Formula  Space group  Case  Theory  Result  experiment
yttrium fluoroselenide (YSeF)  P63/mmc, no. 194  -  PBEsol  min. optical phonon freq. at Γ (imag. as negative) 101.6 cm⁻¹; lattice thermal conductivity (κxx + κyy + κzz)/3 at 300 K 5.196 W/mK; phonon thermal conductivity κph in the plane normal to c at 300 K 5.064 W/mK; phonon thermal conductivity along the c-axis at 300 K 5.460 W/mK; isotopically pure lattice thermal conductivity κ_pure at 300 K, averaged over x, y and z 5.321 W/mK  -
CoAl3  Cmcm, no. 63  -  PBEsol  bulk resistivity at room temperature 16.6 micro-ohm cm  -
B31 nickel monosilicide  -  +1% equibiaxial strain in (100)  LDA  mean atomic volume 11.7 A^3/atom  unstrained NiSi (Pnma): volume = 12.10 Å³/atom (diffraction)
barium pyrovanadate (Ba2V2O7)  C2/m, no. 12  -  PET-MAD-S 1.6+D3(BJ) (machine-learned potential)  min. optical phonon freq. at Γ (imag. as negative) 14.44 cm⁻¹  -